compound & symmetry & case & functional & remark & result & lab value \\
\hline
KRbCa2AsSb & P4mm, No. 99 & - & PBEsol & without LO-TO splitting & maximum zone-center phonon frequency (no LO-TO splitting) 211 1/cm & - \\
YZn2Al2 & I4/mmm, No. 139 & - & SevenNet-0 (machine-learned potential) & - & lowest Γ-point phonon frequency excluding acoustic modes (imaginary reported as negative) 83.67 1/cm & - \\
VRh2Ir & Ama2, No. 40 & - & r²SCAN & - & ρ(300 K) 12.6 μΩ-cm & - \\
EuGe2-type calcium disilicide & - & - & PET-OMAD-S (machine-learned potential) & - & formation energy -0.41 eV/atom & CaSi2 (C12, R-3m): formation enthalpy = -151 kJ/mol (298 K) \\
VAu & Cmmm, No. 65 & - & PBEsol & without LO-TO splitting & maximum zone-center phonon frequency (no LO-TO splitting) 290 1/cm & - \\
ZrAuGe2 & P4/mmm, No. 123 & - & LDA & doubtful: the k-mesh, or the interpolation on it, may be too coarse & near-Fermi-level density of states (DOS, window half-width ≈ 0.2 eV) 0.405 states/eV per atom & - \\
LaYO4 & P1, No. 1 & +3% (010) biaxial strain & r²SCAN & - & E(ε) − E(0) 14.10 meV atom⁻¹; ⟨σ∥⟩ (tension positive) 5.072 GPa & - \\
SrSn2Te3 & P-3m1, No. 164 & - & HSE06 & - & C13 30.43 GPa; C33 63.61 GPa; C44 38.00 GPa; Poisson's ratio (Hill) 0.242; longitudinal wave speed cL in a polycrystal 3.593 km/s; polycrystalline shear wave velocity 2.096 km/s & - \\
zeta′-Au5Sn & - & uniaxial strain ε = +0.75% along [0001] & PBEsol & - & volume per atom 17.9 Å³ per atom & unstrained Au5Sn (R32): volume = 17.88 Å³/atom (diffraction) \\
Cu2AlBiO6 & R3, No. 146 & - & r²SCAN & - & lowest Γ-point phonon frequency excluding acoustic modes (imaginary reported as negative) -525.6 1/cm & - \\
CaYNi2 & P4/mmm, No. 123 & - & r²SCAN & - & volumetric mass density 5.227 g/cm3; mean nearest-neighbor separation 2.884 Å; cell parameter a 3.399 Å; length of lattice vector c 6.774 Å; average distance from the Ni site to its 14 nearest neighbors 3.138 Å & - \\
Li2Sc2STe3 & C2, No. 5 & - & r²SCAN+D3(BJ)-ATM & - & formation energy -1.36 eV/atom & - \\